Computed values

According to r2SCAN, Ti2ZnN in Cmcm has an intrinsic London penetration depth from r²SCAN, with any correction for spin-orbit coupling of 77 nm, a clean-limit coherence length (r2SCAN, with any SOC correction) of 333 nm, a product λ⟨ω²⟩ of EPC constant and mean square phonon frequency in r2SCAN, with any SOC correction of 541 meV² and an ω_log (r2SCAN, with any SOC correction) of 24.1 meV. At the HSE06 level, wurtz-stannite Ag2CdGeS4 shows a volume of 23 Å³ per atom. At the HSE06 level, BiSc3O7 in Cmcm shows a magnetic moment per atom of 0.0 Bohr magnetons per atom. At the r²SCAN0 level, dysprosium orthotantalate in P2/c shows an ε(0) of 15. Experimentally, it has a static permittivity of 19.9 (M'-type fergusonite, P2/a, ceramic, 300 K, infrared reflectivity fit). At the r2SCAN level, LiEr6S8 in Fm-3m shows an electron-phonon resistivity at 300 K of 22 μΩ·cm. According to r2SCAN, mullite-type Al5O6(BO3) has a density of 2.94 g cm⁻³, a decomposition energy ΔEd (compound minus competing phases) of -2 meV/atom and a crystal binding energy relative to isolated atoms of 6.51 eV per atom. When it is measured, the density is 2.92 g/cm³ (ceramic, 99% dense). According to r2SCAN, the (10-14) facet of Ba3SrMg2Te2O12 in R3m (remark: may be polar) has a surface energy σ of 1.3 J m-2. According to r2SCAN, 2H-AuAlO2 in P63/mmc has a bulk modulus K of 195 GPa. According to r²SCAN+rVV10, the (11-22) surface of Li2Pt2Sn in P-3m1 has a surface energy σ of 0.9 J m-2. According to r2SCAN, Ba7Ir6O19 in C2/m has a density of 8.65 g cm⁻³, a decomposition energy ΔEd (compound minus competing phases) of 1 meV/atom and a crystal binding energy relative to isolated atoms of 5.37 eV per atom. According to HSE06, rock-salt strontium monoxide (temperature: 600) has a largest eigenvalue of the κl tensor at 600 K (HSE06 + BTE) of 5.21 W m⁻¹ K⁻¹, a directionally averaged lattice thermal conductivity κL of the isotopically pure crystal at 600 K from the HSE06 phonon BTE of 5.22 W m⁻¹ K⁻¹, a HSE06-BTE ratio of four-phonon to total scattering for heat-conducting modes at T = 600 K of 20.5 %, a cutoff MFP giving half of the total lattice thermal conductivity at 600 K by the BTE with the HSE06 hybrid functional of 27.2 nm, a HSE06 lattice thermal conductivity in the a direction at 600 K from the phonon BTE of 5.21 W m⁻¹ K⁻¹ and a HSE06-BTE κl ∥ b at 600 K of 5.21 W m⁻¹ K⁻¹. At the r2SCAN level, Mg2Sn9O13 in C2/m shows a magnetic moment per atom of 0.0 Bohr magnetons per atom. According to r2SCAN, LaGaOSe2 in Pca2_1 has a lattice thermal conductivity along the a axis at 300 K from the Boltzmann transport equation with r2SCAN of 4.47 W m⁻¹ K⁻¹, a phonon thermal conductivity along b at 300 K from r²SCAN Boltzmann transport calculations of 2.07 W m⁻¹ K⁻¹, a c-axis lattice thermal conductivity at 300 K from the Boltzmann transport equation with r2SCAN of 5.24 W m⁻¹ K⁻¹, a r2SCAN BTE mean free path Λ50 at 50% thermal conductivity accumulation at 300 K of 32.0 nm, a κL (avg., isotopically pure, 300 K, r2SCAN-BTE) of 4.00 W m⁻¹ K⁻¹ and a four-phonon (4ph) share of scattering among the phonons responsible for heat transport at 300 K from the Peierls–Boltzmann equation in r2SCAN of 6.2 %. According to r²SCAN with the coupling to phonons, LaRhSi in P2_13 has a γ (r2SCAN) of 2.73 mJ/(mol K²). At the Boltzmann equation in r²SCAN level, Sc3IrO6 in R-3 shows a relative coherence contribution to the lattice thermal conductivity at 300 K (BTE, r2SCAN) of 4.79 %, a r2SCAN Boltzmann-transport lattice thermal conductivity anisotropy (highest/lowest direction) at 300 K of 1.02, a smallest principal value of the lattice thermal conductivity tensor at 300 K calculated with the r²SCAN functional of 11.5 W m⁻¹ K⁻¹, a mean relative phonon linewidth at 300 K (BTE, r2SCAN) of 1.18 % and an orientation-averaged phonon thermal conductivity at 300 K from r²SCAN Boltzmann transport calculations of 11.58 W m⁻¹ K⁻¹. At the B3LYP level, chalcopyrite silver thioaluminate (remark: without LO-TO splitting) shows a highest optical phonon frequency at Γ of 419 1/cm. At the r2SCAN level, LaCu2In in Fm-3m shows a modulus of rigidity of 24 GPa and a modulus of elasticity of 65 GPa. At the r2SCAN level, Y3AlN in Pm-3m shows a root-mean-square band velocity at EF of 4.64 10⁵ m/s, an ωp (E ∥ a) of 3.21 eV, a Drude plasma frequency for E ∥ b of 3.21 eV and a c-axis plasma frequency of 3.21 eV. According to r2SCAN, the (114) surface of CuIn3Sb2Te2 in P-4m2 has a surface energy σ of 0.4 J m-2. According to r2SCAN, BaLaMgRuO6 in Pc has a TDDFT reflectance at 58.4 nm of 14.1 %, a TDDFT reflectance at 30.4 nm of 1.41 %, an absorption length at 58.4 nm (TDDFT) of 5.3 nm and an absorption length at 30.4 nm (TDDFT) of 20.2 nm. At the Boltzmann equation in r²SCAN, with In's mass set to 27 level, LuInO3 in Ibca (temperature: 300, mass of: In, mass: 27.0) shows an off-diagonal share of the phonon thermal conductivity at 300 K from r2SCAN Boltzmann transport with one atomic species assigned a different mass of 6.76 %, a four-phonon contribution to the total scattering rate of heat-carrying phonons at 300 K with one element's mass modified (BTE, r2SCAN) of 2.4 %, a phonon MFP at 50% κL accumulation at 300 K from the r2SCAN BTE with the atomic mass of one element modified of 105.8 nm, an a-axis lattice thermal conductivity κ_lat at 300 K with mass substitution on one element (r2SCAN, phonon BTE) of 11.21 W m⁻¹ K⁻¹, a b-direction κph at 300 K from the Peierls–Boltzmann equation at the r²SCAN level, with one element assigned a different atomic mass of 11.06 W m⁻¹ K⁻¹ and a κL along c at 300 K (r2SCAN BTE, mass of one atomic species changed) of 8.70 W m⁻¹ K⁻¹. According to r2SCAN, K2Er2B2TeO10 in P2_1/c has a bulk modulus K of 119 GPa. At the r2SCAN level, the (011) surface of Cu2ZnSiSeS3 in P1 shows a surface energy σ of 0.5 J m-2. At the r²SCAN+rVV10, from the optical spectrum level, NdScSi in I4/mmm shows a Drude plasma frequency of 2.25 eV. At the PBEsol, with independent particles level, ScNbGe in I4/mmm (gap: HSE06, wavelength: 365, period: 100, width: 30, height: 150) shows a n_film(365 nm) of 2.65 and a thin-film extinction coefficient (k) at λ = 365 nm of 2.37. According to r2SCAN, the (110) facet of Sc3GaO in Pm-3m has a surface energy σ of 1.5 J m-2. According to r²SCAN's bands fitted to HSE06's (with spin-orbit coupling), wolframite InTaO4 in P2/c has a HSE06+SOC band gap of the bands used of 5.30 eV. At the r2SCAN level, silver plumbite in C2/c shows a modulus of rigidity of 16 GPa and a modulus of elasticity of 43 GPa. At the r2SCAN level, α-scandium oxide hydroxide shows a lattice thermal conductivity along the a axis at 300 K from the Boltzmann transport equation with r2SCAN of 11.60 W m⁻¹ K⁻¹, a phonon thermal conductivity along b at 300 K from r²SCAN Boltzmann transport calculations of 26.32 W m⁻¹ K⁻¹, a c-axis lattice thermal conductivity at 300 K from the Boltzmann transport equation with r2SCAN of 10.91 W m⁻¹ K⁻¹, a r2SCAN BTE mean free path Λ50 at 50% thermal conductivity accumulation at 300 K of 37.1 nm, a κL (avg., isotopically pure, 300 K, r2SCAN-BTE) of 16.30 W m⁻¹ K⁻¹ and a four-phonon (4ph) share of scattering among the phonons responsible for heat transport at 300 K from the Peierls–Boltzmann equation in r2SCAN of 5.0 %. According to HSE06, Sn2Te3 in Pnma (remark: without spin-orbit coupling) has a computed bandgap of 0.1 eV. According to r²SCAN+rVV10, Ni2Bi3 in R-3c has a spectral width of the hyperbolic region of 0.00 eV, a C* of 2, a CIE 1976 lightness (L*) of 82, a colour coordinate a* of 2, a b* of -2 and a lowest plasma energy Ep over electric-field directions of 4.16 eV. At the r2SCAN level, PbGa2O4 in Ama2 shows a magnetic moment per atom of 0.0 Bohr magnetons per atom.